{"compound": "graphite (C)", "space_group": "P63/mmc", "system": "+1% biaxial strain in the (0001) plane", "method": "r2SCAN+rVV10", "remark": "without LO-TO splitting", "highest Γ-point phonon frequency [cm⁻¹]": 1544, "lab value": "unstrained C (graphite, P63/mmc): highest zone-centre phonon = 1588 cm⁻¹ (E2u intralayer mode, IR active, infrared reflectance)"}
{"compound": "MoSSe", "space_group": "P-6m2, #187", "system": "-0.8% uniaxial strain along [1-100]", "method": "PBE+D3(BJ)", "remark": "without LO-TO splitting", "highest Γ-point phonon frequency [cm⁻¹]": 457, "lab value": "MoSSe (Janus 2H-type monolayer, P3m1): highest zone-centre phonon = 444 cm⁻¹ (monolayer, 10 K, Raman)"}
{"compound": "InNaO2", "space_group": "R-3m, #166", "method": "DFT (LDA)", "remark": "without LO-TO splitting", "highest Γ-point phonon frequency [cm⁻¹]": 549}
{"compound": "SnInAu4", "space_group": "R3, #146", "method": "PET-OMAD-S (machine-learned potential)", "remark": "without LO-TO splitting", "highest Γ-point phonon frequency [cm⁻¹]": 180}
{"compound": "ordered Al0.25Ga0.75N", "space_group": "P3m1, #156", "system": "-2.25% uniaxial strain along [11-20], other dimensions held", "method": "PET-OMAD-S (machine-learned potential)", "remark": "without LO-TO splitting", "highest Γ-point phonon frequency [cm⁻¹]": 765}
{"compound": "TiSi", "space_group": "Cmmm, #65", "system": "+1% uniaxial strain along [100]", "method": "DFT (LDA)", "remark": "without LO-TO splitting", "highest Γ-point phonon frequency [cm⁻¹]": 370}
{"compound": "TaMo", "space_group": "Pm-3m", "system": "+5.4% shear strain between [001] and [110]", "method": "DFT-PBEsol", "remark": "without LO-TO splitting", "highest Γ-point phonon frequency [cm⁻¹]": 238}
{"compound": "rocksalt CsCl", "space_group": "Fm-3m, #225", "method": "LAK", "remark": "without LO-TO splitting", "highest Γ-point phonon frequency [cm⁻¹]": 116, "lab value": "CsCl (Pm-3m): highest zone-centre phonon = 101 cm⁻¹ (film, far-infrared transmission)"}
{"compound": "BaAl2HfO6", "space_group": "R32", "method": "SevenNet-l3i5+D3(BJ) (machine-learned potential)", "remark": "without LO-TO splitting", "highest Γ-point phonon frequency [cm⁻¹]": 740}
{"compound": "Pb2HfZrO6", "space_group": "P4mm", "method": "DFT-PBEsol", "remark": "without LO-TO splitting", "highest Γ-point phonon frequency [cm⁻¹]": 786}
{"compound": "ordered Hg0.5Zn0.5S", "space_group": "P3m1, #156", "system": "+1% biaxial strain in the (10-10) plane", "method": "DFT-PBEsol", "remark": "without LO-TO splitting", "highest Γ-point phonon frequency [cm⁻¹]": 319}
{"compound": "cubic PbZrO3", "space_group": "Pm-3m", "method": "DFT-PBE", "remark": "without LO-TO splitting", "highest Γ-point phonon frequency [cm⁻¹]": 520}